Computed values

[r2SCAN] Cu2HgSnSe2S2 [C2]: bulk modulus = 65 GPa
[RPBE] Zn9Cu2Th (110) [I4_1/amd]: OH adsorption energy (RPBE) = -1.74 eV, chlorine adsorption energy calculated with the RPBE functional = -2.06 eV, E_ads(Cl) − E_ads(OH) (RPBE) = -0.33 eV
[an estimate of Ce³⁺'s light (r²SCAN+U ΔSCF and a learned potential's force constants)] BaCsH3 [Pnma]: estimated ΔE_Stokes(Ce³⁺) = 0.33 eV, estimated bandwidth of each component of the Ce³⁺ emission doublet at 300 K = 314 meV
[r2SCAN] Sn3Ir [Cmce]: bulk modulus = 99 GPa
[r2SCAN] L12 PdNi3 (110) [Pm-3m]: work function φ = 4.54 eV
[r²SCAN+rVV10] DyTlTe2 (0001) [R-3m] (remark: 4f levels left out): ionization potential = 3.86 eV
[r²SCAN+U] V2Mg15O18 [C2/m]: magnetic moment per atom = 0.00 Bohr magnetons per atom
[r2SCAN] BaSrCaH4Br2 [P4/nmm], (001) surface: surface energy γ = 0.10 J/m^2
[r²SCAN+rVV10] V2Mg3O8 (130) [Cmce]: ionization potential = 7.67 eV
[r2SCAN] K2C2O4·H2O (101) [C2/c]: ionization potential = 5.74 eV
[r2SCAN] Ta2CP (10-12) [P6_3/mmc]: work function φ = 3.96 eV
[r2SCAN] Nd2GeO4 [C2/m]: V/N = 16.4 Å³/atom
[a fit to the RPA's screening (on r²SCAN's bands)] Sn3O4F4 [P21/c]: inverse screening length = 1.41 Å⁻¹
[r2SCAN] ScZr3C2NHF [R3m]: crystallographic density D_x = 5.75 g/cc, signed distance to the hull of all other phases (positive above) = 85 meV/atom, cohesion energy = 6.55 eV atom⁻¹, DOS at E_F = 0.23 per eV per atom
[r2SCAN] RuNiSbTe3 [P2_1]: magnetic moment per atom = 0.00 Bohr magnetons per atom
[r2SCAN] Ga2Cu2Li4Cs4Se5S3 [P1]: crystallographic density D_x = 4.35 g/cc, signed distance to the hull of all other phases (positive above) = 23 meV/atom, cohesion energy = 3.40 eV atom⁻¹
[r²SCAN+rVV10] Al2GaV (111) [I-4m2]: work function φ = 4.33 eV
[r²SCAN+rVV10] V5Te4 [C2/m]: magnetic moment per atom = 0.00 Bohr magnetons per atom
[a learned potential, on slabs that it relaxed and DFT didn't] GaZn2AgSe4 [I-42m], face: (1 1 2): average surface energy of the equilibrium crystal shape from slabs relaxed with a machine-learned potential rather than DFT = 0.53 J/m^2, percentage area of the dominant form in the equilibrium habit, from slabs optimised with a machine-learned interatomic potential and not DFT = 56 %, equilibrium crystal shape (ECS) flatness (slabs relaxed by ML potential, not DFT) = 1.01, equilibrium crystal shape (ECS) elongation from MLFF-relaxed slabs without DFT relaxation = 1, ECS sphericity from MLFF-relaxed slabs without DFT relaxation = 0.92, Wulff area fraction of {112} from slabs relaxed with a machine-learned potential and not with DFT = 0.00 %
[RPBE] Sn2SbTe [R3m] (remark: on (0001)): potential of zero charge (RPBE) = 0.00 V, EDL capacitance calculated with the RPBE functional = 16.1 μF/cm²
[r²SCAN+rVV10] Al2In2CuF15 (10-110) [R-3c]: electron affinity (semilocal DFT) = 8.38 eV, ionization potential (semilocal DFT) = 10.54 eV
[r2SCAN] MoGeSi [I4mm], H_i center: change in total magnetic moment of the cell on adding one H atom = 0.00 Bohr magnetons
[r2SCAN] Ni3Sb [Pm-3m]: shear modulus μ = 67 GPa, Young modulus = 180 GPa
[r2SCAN] Al3CoO6 [Ia-3]: signed distance to the hull of all other phases (positive above) = 51 meV/atom
[r²SCAN+U+rVV10] WTiO5 [P4/n]: V/N = 12.9 Å³/atom
[r2SCAN] Y2AgGaO5 [P31m]: m*_DOS,e = 0.48 m_0, DOS effective mass m_d* for holes = 10.25 m_0, closest approach in energy of the next band to the lowest conduction band in the vicinity of the CBM = 1.00 eV, minimum directional electron effective mass = 0.42 m_0, maximum directional electron effective mass = 0.53 m_0, absolute CBM offset between spin channels = 0.00 eV
[HSE06] AlInAc2O6 [R-3]: theoretical band gap = 5.40 eV
[RPA, on RPBE's structures] CsCl-type AuLi (110), sites: 1 (remark: relaxed again to a volume 8% larger than its try's): RPA adsorption energy of H = -0.03 eV, RPA adsorption energy of S = -1.18 eV, E_ads(H) − E_ads(S) (RPA) = 1.15 eV
[r2SCAN] Pt2RhNi3 [C2/m]: formation enthalpy = -0.07 eV atom⁻¹
[RPBE] ε-Fe3C (10-11): nitrogen adsorption energy calculated with the RPBE functional = -0.60 eV
[r2SCAN] WNaO3 (001) [P-1]: work function φ = 2.50 eV
[r²SCAN+rVV10] orthorhombic CsSnBr3 [Pnma]: shear modulus μ = 8 GPa, Young modulus = 21 GPa